DFT results

orthorhombic Al2NbRu4Ti (Pmm2) by SevenNet-l3i5 (machine-learned potential) => mean atomic volume 14.9 Å³ per atom
triclinic ordered SnSi0.75Ge0.25Se3 (P1) by r2SCAN+rVV10 => E_form -0.45 eV per atom
SrCa3Zn2 (P4/mmm) by PBEsol => second-order elastic constant C33 43.27 GPa, second-order elastic constant C44 15.25 GPa, free-carrier plasma energy averaged over all directions 3.681 eV, free-carrier plasma energy in the ab plane 3.927 eV, direction-averaged resistivity scaling figure of merit (ρ0λ) 17.71 10⁻¹⁶ Ω m², basal-plane ρλ 16.80 10⁻¹⁶ Ω m²
tetragonal BiCa4OP (I4mm) by PBEsol => minimum optical phonon frequency ω_min at the Γ point (imaginary modes negative) 79.59 1/cm
cubic GeHgMg2 (Fm-3m) by vdW-DF2 (remark: without LO-TO splitting) => top zone-centre optical mode 147 1/cm
tetragonal AuMn2Zn (I-4m2) by r2SCAN+rVV10 (remark: not the ground state) => mean atomic volume 15.1 Å³ per atom
full-Heusler Co2GeMn, under an applied pressure of 7.5 GPa by optB88-vdW+SOC => electronic DOS in a window of about ±0.2 eV centered on the Fermi energy 0.301 states/eV per atom, largest local spin magnetic moment μ_spin 2.964 Bohr magnetons, largest orbital moment magnitude on any atom 0.028 Bohr magnetons [lab value: Co2GeMn (L21, Fm-3m) at ambient pressure: ordered moment 3.6 μB (for Mn)]
hexagonal BaCF2MgO3 (P63/m) by HSE06 => calculated smallest direct gap 7.867 eV
tetragonal CSi3 (P-4m2), (001)-plane biaxial strain: -0.8% by vdW-DF3-opt2 => mean atomic volume 14.7 Å³ per atom
HgZn3S3Te (P3m1) by HSE06 => calculated smallest direct gap 0.722 eV, hole effective mass (harmonic mean over directions) 0.300 m0
tetragonal AlMgPt2Sr (I-4m2) by SevenNet-0 (machine-learned potential) => second-order elastic constant C44 25.31 GPa, Voigt-Reuss-Hill Poisson ratio ν_VRH 0.387, vL (polycrystal) 3.701 km/s, aggregate shear-wave velocity VS 1.591 km/s, Debye temperature derived from elastic moduli 193.8 K
CaRhF6 (R-3) by vdW-DF-cx => electronic DOS in a window of about ±0.2 eV centered on the Fermi energy 0.912 states/eV per atom, spin polarisation in the vicinity of the Fermi level -96.83 %, largest local spin magnetic moment μ_spin 0.637 Bohr magnetons
alpha-zinc diphosphide, (001)-plane biaxial strain: +3% by HSE06 => calculated electronic band gap 2.02 eV [lab value: unstrained ZnP2 (P41212): band gap 2.22 eV (4.2 K, indirect absorption edge)]
tetragonal CsLiNaS4Ta (I-4), under an applied pressure of 3 GPa by vdW-DF3-opt2 => calculated smallest direct gap 2.539 eV
cubic KRbSe (F-43m) by PET-OMat-S (machine-learned potential) (remark: without LO-TO splitting) => top zone-centre optical mode 103 1/cm
SrSF (C2/m) by r2SCAN => E_form -2.94 eV per atom
tetragonal ordered Cd0.25Zn0.75Te (P-4m2), (001)-plane biaxial strain: -0.8% by LDA => mean atomic volume 29.1 Å³ per atom
triclinic AuIn2O6Sc (P-1) by PBEsol => Hill shear modulus 59.14 GPa, Hill Young's modulus EH 158.7 GPa, maximum zone-centre phonon frequency ω_max of the modelled cell 643.9 1/cm, formation energy referenced to the P-1 phases of Sc3AuO6 and In3AuO6 28.82 meV atom⁻¹, Voigt-Reuss-Hill Poisson ratio ν_VRH 0.341, vL (polycrystal) 5.605 km/s
rhombohedral Al2Ga3N3P2 (R3m) by PET-OMat-S (machine-learned potential) (remark: without LO-TO splitting) => top zone-centre optical mode 691 1/cm
tetragonal ordered CaCdSi0.25Ge0.75 (I4mm) by LDA (remark: doubtful: it includes the strain energy of another functional's geometry) => E_form -0.51 eV per atom
Sr3MgO (Pm-3m) by r2SCAN => bulk modulus 34 GPa
CsKAgSb (P21/m), -3.6% biaxial strain in the (001) plane by r2SCAN+D3(BJ)+SOC => mean atomic volume 36.1 Å³ per atom
MgZn2O3 (P3m1) by HSE06 => calculated electronic band gap 2.98 eV [lab value: MgZn2O3 (alloy, P63mc): band gap 3.99 eV (film, optical transmission)]
tetragonal Al3CuRh2W2 (P4mm) by HSE06 => calculated electronic band gap 0.00 eV